antiferrodistortive O₃SrTi, (100)-oriented surface, d_slab = 8.2 Å | HSE06 | calculated bandgap: 4.02 eV [lab value: bulk O3SrTi (perovskite, I4/mcm): band gap 3.22 eV (single crystal, 8 K, photoluminescence)]
AlGaPSb (R3m, No. 160), Mg-on-Al substitution (Mg_Al), site fraction 1/7 | GGA-PBE (remark: doubtful) | substitution energy: -0.53 eV
GeMn (P2₁3, No. 198), (001)-oriented surface, d_slab = 4.8 Å | GGA-PBEsol | density of states within about 0.2 eV of the Fermi energy: 0.704 states/eV per atom | spin polarization P close to the Fermi level: -24.63 % | largest atomic spin magnetic moment: 2.894 μB
Cd₂Te₃Zn (Imm2, No. 44), (010)-oriented surface, d_slab = 13.5 Å | GGA-PBEsol | surface energy: 0.28 J/m²
GeNi₂Si (P2₁/m, No. 11), (010)-oriented surface, d_slab = 3.4 Å | SevenNet-0 (machine-learned potential) | surface energy: 1.14 J/m²
NiPd (C2/m, No. 12), (100)-oriented surface, d_slab = 12.8 Å | LDA (remark: doubtful: it includes the strain energy of another functional's geometry) | surface energy: 2.28 J/m²
chalcopyrite CdGeP2 (I-42d), (110) surface, 4.0 Å film | r²SCAN | surface energy: 0.60 J/m²
As₄B₈Bi₃Sb (I-4m2, No. 119) | GGA-PBE | ρ: 6.982 g/cm^3 | average nearest-neighbour interatomic distance: 2.179 Å | cell length a: 7.230 Å | unit-cell edge length c: 10.33 Å | average distance from Sb to its 4 nearest neighbors: 2.266 Å | average distance from Bi to its 4 nearest neighbors: 2.320 Å
Cu₃Ge (P-6m2, No. 187), neutral O at an interstitial site (Oᵢ), supercell of 36 atoms | LDA | density of states within about 0.4 eV of the Fermi energy: 0.271 states/eV per atom
Al₄As₃P (P-43m, No. 215) | LDA | calculated bandgap: 1.23 eV
MoO2 (Fd-3m), (001) surface, 8.1 Å film | GGA-PBEsol | EA: 4.29 eV
ClCs₃O (P6₃/mmc, No. 194) | GGA-PBE | calculated bandgap: 1.74 eV
CGeSi₂ (P3m1, No. 156) | GGA-PBE | cell length a: 3.457 Å | unit-cell edge length c: 23.78 Å
F₄MgPb (P4/mmm, No. 123) | GGA-PBEsol | CBM effective mass: 0.91 m₀
Al₂Ga (I4/mmm, No. 139), (001)-oriented surface, d_slab = 17.6 Å | GGA-PBE | density of states within about 0.2 eV of the Fermi energy: 0.403 states/eV per atom
AlGa₂InS₆ (R3, No. 146), Ge-on-Ga substitution (Ge_Ga) (site 1 of 2), site fraction 1/6 | PBE+D3(BJ) (remark: doubtful: the moment doesn't fit the electron count, so bands are partly filled on this k-mesh) | calculated largest spacing between adjacent energy levels near the Fermi level: 0.418 eV | calculated HOMO-LUMO gap: 0.000 eV